- TaTi4N6 (C2/m, monoclinic): r²SCAN mass density 6.70 g/cm^3, energy relative to competing phases 47 meV/atom, cohesion energy 6.73 eV atom⁻¹, total DOS at the Fermi energy 0.34 per eV per atom
- Zr15Ni16Sn16Sb (I-43m): r²SCAN formation energy per atom -0.69 eV atom⁻¹
- Al3BaLiN4 (P-1, triclinic): r²SCAN formation energy per atom -1.30 eV atom⁻¹
- SnNaRbGeO5 (P2_1/c, monoclinic), (001) face: r²SCAN γ_surf 0.39 J m-2
- Sn3Se4 (R-3m, rhombohedral): r²SCAN+rVV10 formation energy per atom -0.42 eV atom⁻¹
- stillwellite-type BaBAsO5: r²SCAN+U ΔSCF, scaled to measurement estimated lowest 4f→5d absorption energy of Ce³⁺ 4.41 eV
- Ti3MgO7 (P-1, triclinic): HSE06 calculated smallest valence-to-conduction band separation at the same k-point 4.38 eV
- La2O3 (Pnma): r²SCAN formation energy per atom -3.58 eV atom⁻¹; vs measured: La2O3 (P-3m1): formation enthalpy -1793 kJ/mol (298 K, combustion calorimetry)
- MgSi2B12 (Aem2, orthorhombic): r²SCAN mass density 2.48 g/cm^3, cohesion energy 5.81 eV atom⁻¹
- AlGa2Co (Cmcm, orthorhombic): r²SCAN mass density 6.74 g/cm^3, energy relative to competing phases 87 meV/atom, cohesion energy 3.68 eV atom⁻¹, total DOS at the Fermi energy 0.26 per eV per atom
- Sn7Zr3O20 (P2/m, monoclinic): HSE06 formation energy per atom -2.24 eV atom⁻¹
- zinc tin nitride (ZnSnN2) (P31m, trigonal): r²SCAN+rVV10 calculated bandgap energy 0.00 eV